First-principles data

a learned potential, quasi-harmonic to first order, on a structure that the potential relaxed and DFT didn't run on LaSe (lanthanum monoselenide) [Fm-3m] finished: thermal expansion along c at 300 K by a learned potential = 10.4 10⁻⁶/K
r²SCAN+rVV10 run on HgTe2 (302) surface [Pa-3] finished: surface energy = 0.24 J/m²
DD-r²SCANH with spin-orbit coupling run on Li2HgTe2 [Fdd2] finished: excess of the least direct gap over the band gap by DD-r2SCANH = 0.00 eV
r²SCAN with independent particles and G0W0's gap, at 589 nm run on GeSi2O6 [C2], gap: G0W0, wavelength: 589, thickness: 500 finished: refractive index at 589 nm, if that lies below the direct gap = 1.53, birefringence at 589 nm, if that lies below the direct gap = 0.008
r²SCAN run on KCuO [Cmcm] finished: density = 3.09 g/cm³, energy above competing phases = 19 meV/atom, cohesive energy = 3.60 eV/atom [observed: KCuO (KAgO type, I-4m2): density = 3.27 g/cm³ (directly measured density)]
r²SCAN run on Na6BeO4 [P63mc] finished: density = 2.75 g/cm³, energy above competing phases = 26 meV/atom, cohesive energy = 3.63 eV/atom
PBEsol run on B2 ScPt finished: volume = 17.3 Å³ per atom [observed: volume = 17.48 Å³/atom (diffraction)]
r²SCAN run on TaW2B (001) surface [Cmcm] finished: surface energy = 3.67 J/m²
r²SCAN+rVV10 run on GeTe (germanium telluride) [P2_13] finished: computed band gap = 0.21 eV [observed: GeTe (R3m): optical gap = 0.8 eV (crystalline, approximate absorption edge, probably Burstein-shifted above the true gap)]
HSE06, on the structure from r²SCAN+U, of the electrons alone, at long wavelengths run on Cu5V2O10 [P21/c] finished: birefringence = 0.142, refractive index = 2.143
r²SCAN run on Pd5GaAs (111) surface [P4/mmm] finished: work function = 4.76 eV
r²SCAN run on Ti2TaRe3 [Cmmm] finished: bulk modulus = 260 GPa
r²SCAN+rVV10 run on chalcopyrite MgSnSb2, temperature: 300 finished: lattice thermal conductivity in its best direction at 300 K by the Boltzmann equation in r2SCAN = 7.85 W/(m K), mean lattice thermal conductivity with one isotope of each element at 300 K by the Boltzmann equation in r2SCAN = 7.87 W/(m K), share of the heat-carrying phonons' scattering that is by four-phonon collisions at 300 K by the Boltzmann equation in r2SCAN = 20.5 %, free path beyond which half of the heat is carried at 300 K by the Boltzmann equation in r2SCAN = 329.2 nm, lattice thermal conductivity along a at 300 K by the Boltzmann equation in r2SCAN = 7.72 W/(m K), lattice thermal conductivity along b at 300 K by the Boltzmann equation in r2SCAN = 7.72 W/(m K)
r²SCAN+U run on MgNiPt2O6 [R3] finished: bulk modulus = 211 GPa
r²SCAN run on LiGe [P4/mmm] finished: net magnetic moment = 0.00 μB per atom
r²SCAN+U run on Ca2AgNi2V2O8(AsO4) [P2_1/c] finished: density = 4.49 g/cm³, energy above competing phases = 24 meV/atom
r²SCAN run on Ti2SiC [P63/mmc] finished: density = 4.39 g/cm³, energy above competing phases = 34 meV/atom, cohesive energy = 6.27 eV/atom, states at Fermi level = 0.36 per eV per atom
HSE06 run on Ac2MgO4 [I4/mmm] finished: computed band gap = 3.89 eV
r²SCAN+U run on Ca4FeAl5Si6O24(OH)2 [Pm] finished: largest atomic moment = 3.94 μB, magnetisation = 0.00 T, lead of parallel spins over the best other order = -7 meV per magnetic atom
r²SCAN run on Sc2Ti3N4 [Immm] finished: formation energy = -1.83 eV per atom
r²SCAN run on Ba2MgTaO6 (311) surface [Fm-3m], differently terminated finished: surface energy = 1.23 J/m²
r²SCAN run on V3BN [Pnma] finished: formation energy = -0.82 eV per atom
HSE06 run on GeSbAsTe [R3m] finished: computed band gap = 0.00 eV
Boltzmann equation in r²SCAN run on Tl2AgAl3Si3O12 [Cc] finished: share of the lattice thermal conductivity that is tunnelling between modes at 300 K by the Boltzmann equation in r2SCAN = 39.65 %, ratio of the best direction's lattice thermal conductivity to the worst's at 300 K by the Boltzmann equation in r2SCAN = 1.11, lattice thermal conductivity in its worst direction at 300 K by the Boltzmann equation in r2SCAN = 1.17 W/(m K), mean width of the phonons, as a share of their frequency, in r2SCAN at 300 K = 3.4 %, mean lattice thermal conductivity at 300 K by the Boltzmann equation in r2SCAN = 1.21 W/(m K)
r²SCAN run on CrSi2-type niobium digermanide finished: spread of the superconducting gap over the Fermi surface in r2SCAN, with any correction for spin-orbit coupling = 21 %, London penetration depth without defects in r2SCAN, with any correction for spin-orbit coupling = 76 nm, coherence length without defects = 39 nm, product of λ and the phonons' mean square energy in r2SCAN, with any correction for spin-orbit coupling = 346 meV², logarithmic mean energy of the phonons that couple in r2SCAN, with any correction for spin-orbit coupling = 20.0 meV
r²SCAN run on Ti2VWC4 [P2/m] finished: volume = 9.8 Å³ per atom
r²SCAN+rVV10 run on Lu2PtTe2 [R-3m] finished: shear modulus = 12 GPa, Young's modulus = 33 GPa
r²SCAN run on Sm2GeO5 [P2_1/c] finished: bulk modulus = 132 GPa
r²SCAN run on CsCl-type ruthenium monosilicide finished: bulk modulus = 281 GPa
r²SCAN run on AgIn3Sb2Te2 [P-4m2], (001) surface finished: surface energy = 0.19 J/m²
Boltzmann equation in r²SCAN run on OsBeGe [I4mm], temperature: 300 finished: mean lattice thermal conductivity in r2SCAN at 300 K = 28.4 W/(m K), lattice thermal conductivity in its worst direction at 300 K by the Boltzmann equation in r2SCAN = 24.35 W/(m K), ratio of the best direction's lattice thermal conductivity to the worst's at 300 K by the Boltzmann equation in r2SCAN = 1.25, mean width of the phonons, as a share of their frequency, at 300 K by the Boltzmann equation in r2SCAN = 0.42 %, share of the lattice thermal conductivity that is tunnelling between modes at 300 K by the Boltzmann equation in r2SCAN = 0.17 %
r²SCAN+rVV10 run on Ti3Ru3AsP2 [P3] finished: formation energy = -1.00 eV per atom